First-principles data

[r2SCAN] CaZn4 (Cmcm): computed energy gap = 0.00 eV
[HSE06] YBaLiCl6 (P-31c, no. 163): computed energy gap = 6.66 eV
[HSE06] FeAg3Br2F6 (C2, no. 5): computed energy gap = 0.00 eV
[HSE06] TiV3Sb2P6O24 (P1, no. 1): computed energy gap = 1.70 eV
[HSE06] monoclinic NaSbS2 (C2/c): computed energy gap = 1.57 eV; vs expt.: band gap 1.73 eV (monoclinic, powder, 300 K, UV-Vis diffuse reflectance)
[r2SCAN] Ga2MgLa3 (P4/mmm, no. 123): computed energy gap = 0.00 eV
[HSE06] Ba2AtBr3 (P-4m2, no. 115): computed energy gap = 4.63 eV
[r2SCAN] NiTi3Zr3Sb2 (P-62m, no. 189): computed energy gap = 0.00 eV
[HSE06] La2SbSe5 (Pbam, no. 55): computed energy gap = 0.00 eV
[HSE06] NiFr2F4 (I4/mmm, no. 139): computed energy gap = 5.97 eV
[HSE06] Fe2O3H3Cl (C2/m, no. 12): computed energy gap = 3.08 eV
[HSE06] Cu2PbO2 (C2/c, no. 15): computed energy gap = 1.59 eV; vs expt.: band gap 1.7 eV (powder, optical measurement)
[r2SCAN] Ti4RhBi2 (I4/mcm): computed energy gap = 0.00 eV
[HSE06] Na2NdBiS4 (P2/m) (remark: 4f levels left out): computed energy gap = 2.61 eV
[HSE06] CdCaSrP2 (Cmc21, no. 36): computed energy gap = 1.75 eV
[HSE06] KAgMgCl4 (P21/m): computed energy gap = 4.76 eV